1. monoclinic KLa2NbO6 (No. 12): hybrid DFT (HSE06) magnetization M 0.00 μB/atom
2. monoclinic Ag3Ti2F14 (No. 12): r2SCAN+U (remark: the magnetic order is undecided) magnetization M 0.05 μB/atom
3. orthorhombic VAl (No. 65): DFT (r2SCAN) magnetization M 0.00 μB/atom
4. Sr4Ta2O9 (C2/c): DFT (r2SCAN) magnetization M 0.00 μB/atom
5. monoclinic InThNSe2 (No. 11): DFT (r2SCAN) magnetization M 0.00 μB/atom
6. monoclinic NbSiSeBr7 (No. 5): r2SCAN+D4 magnetization M 0.00 μB/atom
7. rhombohedral Zn2Pt3O8 (No. 166): DFT (PBE) magnetization M 0.00 μB/atom
8. rhombohedral LaCo3H (No. 160): DFT (r2SCAN) (remark: the magnetic order is undecided) magnetization M 0.00 μB/atom
9. tetragonal Ta4SiB (No. 124): DFT (r2SCAN) magnetization M 0.00 μB/atom
10. monoclinic PrCuPtO4 (No. 15): DFT (PBE) (remark: 4f moments left out) magnetization M 0.06 μB/atom
11. BiMnO3 (C2/c): r2SCAN+rVV10 magnetization M 0.80 μB/atom [lab value: saturation moment per atom = 0.72 μB (monoclinic distorted perovskite, ceramic, 5 K, magnetometry)]
12. FeF4 (P21/c): hybrid DFT (HSE06) magnetization M 0.00 μB/atom